{"formula": "NiCoFe", "sg": "Imm2, #44", "case": "+2% uniaxial strain along [100]", "xc": "GGA-PBEsol", "remark": "doubtful", "density of states within about 0.2 eV of the Fermi level [states/eV per atom]": 1.169, "mean Fermi velocity [10⁵ m/s]": 2.367, "spin polarisation near the Fermi level [%]": -71.03, "largest spin moment on one atom [μB]": 2.514, "energy relative to the unstrained cell [meV/atom]": 2.788}
{"formula": "ordered Cd0.5Zn0.5Te", "sg": "Cm, #8", "case": "+1.5% biaxial strain in the (001) plane", "xc": "GGA-PBEsol", "mean electron effective mass [m_e]": 0.07}
{"formula": "InAlSb2", "sg": "Pmn21", "case": "+1.5% biaxial strain in the (100) plane, other dimensions held", "xc": "GGA-PBEsol", "energy relative to the unstrained cell [meV/atom]": 4.899, "mean in-plane stress, positive in tension [GPa]": 1.604}
{"formula": "HfN", "sg": "P63/mmc, #194", "case": "-1.6% uniaxial strain along [0001]", "xc": "r²SCAN", "lowest optical phonon at the zone centre (negative if imaginary) [cm⁻¹]": 144.8}
{"formula": "Ga2AlPAs2", "sg": "P3m1", "xc": "PET-MAD-S 1.6 (machine-learned potential)", "remark": "without LO-TO splitting", "highest zone-center phonon frequency [cm-1]": 403}
{"formula": "Ni6FeMn", "sg": "P4/mmm, #123", "case": "+0.75% biaxial strain in the (001) plane", "xc": "GGA-PBE", "volume [Å³/atom]": 11.3}
{"formula": "ordered Sc0.25Al0.75N", "sg": "P3m1, #156", "xc": "GGA-PBEsol", "lowest optical phonon at the zone centre (negative if imaginary) [cm⁻¹]": 119.6}
{"formula": "Al9Co2Eu", "sg": "P6/mmm, #191", "case": "+3% uniaxial strain along [1-100]", "xc": "GGA-PBE", "lattice constant a [Å]": 8.038, "lattice constant c [Å]": 3.855, "density [g/cm³]": 4.025, "mean distance to the nearest neighbour [Å]": 2.518, "shortest distance from Eu to its first shell of neighbours [Å]": 3.478, "longest distance from Eu to its first shell of neighbours [Å]": 4.019, "experiment": "unstrained Al9Co2Eu (P6/mmm): a = 7.865, c = 3.898 Å (293 K, diffraction)"}